Crystal & Space group & Theory & Remark & Result & measured \\
\hline
Mg3VO4 & P2/c & r²SCAN & - & largest atomic moment 2.07 μB; magnetisation 0.00 T; lead of parallel spins over the best other order -422 meV per magnetic atom & - \\
HfMoO4 & P4/mmm & r²SCAN+U & - & largest atomic moment 1.32 μB; magnetisation 0.00 T; lead of parallel spins over the best other order -4 meV per magnetic atom & - \\
LaO$_3$ & Cmcm & r²SCAN & the magnetic order is undecided & largest atomic moment 0.33 μB; magnetisation 0.00 T; lead of parallel spins over the best other order -1 meV per magnetic atom & - \\
CuLa$_2$O$_5$Sr & P4/mmm & r²SCAN & - & largest atomic moment 0.51 μB; magnetisation 0.00 T; lead of parallel spins over the best other order -91 meV per magnetic atom & - \\
Re2FePd & P-6m2 & r²SCAN & - & largest atomic moment 2.62 μB; magnetisation 0.00 T; size of the spin polarisation at Fermi level 0.00 %; lead of parallel spins over the best other order -169 meV per magnetic atom & - \\
FeScSe3 & P3m1 & r²SCAN+rVV10 & - & largest atomic moment 3.46 μB; magnetisation 0.00 T; lead of parallel spins over the best other order -345 meV per magnetic atom & - \\
Be$_2$CoFe$_4$Si & I4/mcm & r²SCAN & - & largest atomic moment 2.61 μB; magnetisation 1.58 T; size of the spin polarisation at Fermi level 52 %; lead of parallel spins over the best other order 96 meV per magnetic atom & - \\
Cu$_2$O$_4$Zr & P$\bar{1}$ & r²SCAN & - & largest atomic moment 0.60 μB; magnetisation 0.00 T; lead of parallel spins over the best other order -52 meV per magnetic atom & - \\
Cr$_2$InSi & P1 & r²SCAN & - & largest atomic moment 2.24 μB; magnetisation 0.00 T; size of the spin polarisation at Fermi level 5 % & - \\
CdSe$_4$Ti$_2$ & Fd$\bar{3}$m & r²SCAN & - & largest atomic moment 0.87 μB; magnetisation 0.14 T; size of the spin polarisation at Fermi level 100 %; lead of parallel spins over the best other order 14 meV per magnetic atom & - \\
FeNdTe$_3$ & Pnma & r²SCAN+rVV10 & 4f moments left out; the magnetic order is undecided & largest atomic moment 3.06 μB; magnetisation 0.27 T; size of the spin polarisation at Fermi level 69 %; lead of parallel spins over the best other order 1 meV per magnetic atom & - \\
V2WO7 & P21/c & r²SCAN+U+rVV10 & the magnetic order is undecided & largest atomic moment 0.84 μB; magnetisation 0.00 T; lead of parallel spins over the best other order -1 meV per magnetic atom & - \\
Co$_4$Fe$_2$Si$_6$Y$_3$ & C2/m & r²SCAN & - & largest atomic moment 1.27 μB; magnetisation 0.00 T; size of the spin polarisation at Fermi level 0.00 %; lead of parallel spins over the best other order -60 meV per magnetic atom & - \\
Ba$_2$Fe$_2$Mn$_2$O$_{11}$Sm$_2$ & P$\bar{4}$2m & r²SCAN & 4f moments left out & largest atomic moment 3.55 μB; magnetisation 0.00 T; lead of parallel spins over the best other order -165.9 meV per magnetic atom & - \\
Mn$_3$O$_6$S & R3 & r²SCAN+U & - & largest atomic moment 3.92 μB; magnetisation 0.00 T; lead of parallel spins over the best other order -92 meV per magnetic atom & - \\
In2MoO5 & P21/c & r²SCAN+U & the magnetic order is undecided & largest atomic moment 1.12 μB; magnetisation 0.24 T; lead of parallel spins over the best other order 0.0 meV per magnetic atom & - \\
Ag$_2$NbS$_4$Ti & P2$_1$/m & r²SCAN+rVV10 & - & largest atomic moment 0.50 μB; magnetisation 0.00 T; size of the spin polarisation at Fermi level 0.00 %; lead of parallel spins over the best other order -14 meV per magnetic atom & - \\
Fe$_3$Mn$_4$Sb$_3$ & I4/mmm & r²SCAN+rVV10 & the magnetic order is undecided & largest atomic moment 3.53 μB; magnetisation 0.21 T; size of the spin polarisation at Fermi level 21 %; lead of parallel spins over the best other order -5 meV per magnetic atom & - \\
IrSe$_5$W & P2$_1$ & r²SCAN+rVV10 & the magnetic order is undecided & largest atomic moment 0.25 μB; magnetisation 0.01 T; size of the spin polarisation at Fermi level 47 %; lead of parallel spins over the best other order 0.0 meV per magnetic atom & - \\
Cr$_6$Pt & P4/mmm & r²SCAN & - & largest atomic moment 3.31 μB; magnetisation 0.07 T; size of the spin polarisation at Fermi level 6 % & - \\
As$_3$Co$_2$La & Pmmn & r²SCAN+rVV10 & the magnetic order is undecided & largest atomic moment 0.97 μB; magnetisation 0.09 T; size of the spin polarisation at Fermi level 7 %; lead of parallel spins over the best other order 1 meV per magnetic atom & - \\
CuNi$_4$Se$_5$ & P2$_1$/m & r²SCAN+rVV10 & the magnetic order is undecided & largest atomic moment 1.09 μB; magnetisation 0.01 T; size of the spin polarisation at Fermi level 14 % & - \\
NiPt & R$\bar{3}$m & r²SCAN & - & largest atomic moment 1.02 μB; magnetisation 0.50 T; size of the spin polarisation at Fermi level 41 %; lead of parallel spins over the best other order 115 meV per magnetic atom & Ni0.5Pt0.5 (alloy, Fm-3m): ordered moment 0.28 μB (for Ni, magnetic diffuse neutron scattering), saturation moment per atom 0.22 μB (average moment per atom) \\
MnN$_4$VZn$_3$ & P2$_1$ & r²SCAN & the magnetic order is undecided & largest atomic moment 3.43 μB; magnetisation 0.43 T; size of the spin polarisation at Fermi level 79 %; lead of parallel spins over the best other order 0.0 meV per magnetic atom & - \\
AlCrFeScTe$_6$ & P2$_1$/m & r²SCAN+rVV10 & - & largest atomic moment 3.38 μB; magnetisation 0.00 T; lead of parallel spins over the best other order -131 meV per magnetic atom & - \\
Mn$_2$Si$_2$Th & I4/mmm & r²SCAN & - & largest atomic moment 3.36 μB; magnetisation 0.00 T; size of the spin polarisation at Fermi level 0.00 %; lead of parallel spins over the best other order -107 meV per magnetic atom & ordered moment 1.75 μB (tetragonal, for Mn) \\
As$_4$Ba$_3$Fe$_6$O$_{20}$ & P$\bar{1}$ & r²SCAN+U & the magnetic order is undecided & largest atomic moment 3.98 μB; magnetisation 0.00 T; lead of parallel spins over the best other order -99 meV per magnetic atom & - \\
STi$_6$ & Cmcm & r²SCAN & - & largest atomic moment 1.16 μB; magnetisation 0.00 T; size of the spin polarisation at Fermi level 0.00 %; lead of parallel spins over the best other order -35 meV per magnetic atom & - \\
LaCd2 & P6/mmm & r²SCAN & the magnetic order is undecided & largest atomic moment 0.12 μB; magnetisation 0.00 T; size of the spin polarisation at Fermi level 0.00 %; lead of parallel spins over the best other order -3 meV per magnetic atom & - \\
GaNbO$_2$ & P2$_1$ & r²SCAN & the magnetic order is undecided & largest atomic moment 0.17 μB; magnetisation 0.02 T; size of the spin polarisation at Fermi level 22 % & - \\
CaMn3O4 & Pmn21 & r²SCAN & - & largest atomic moment 3.87 μB; magnetisation 0.00 T; lead of parallel spins over the best other order -159.4 meV per magnetic atom & - \\
Mg2Ga2Tc2O9 & P-3c1 & r²SCAN & - & largest atomic moment 1.69 μB; magnetisation 0.00 T; lead of parallel spins over the best other order -69.1 meV per magnetic atom & - \\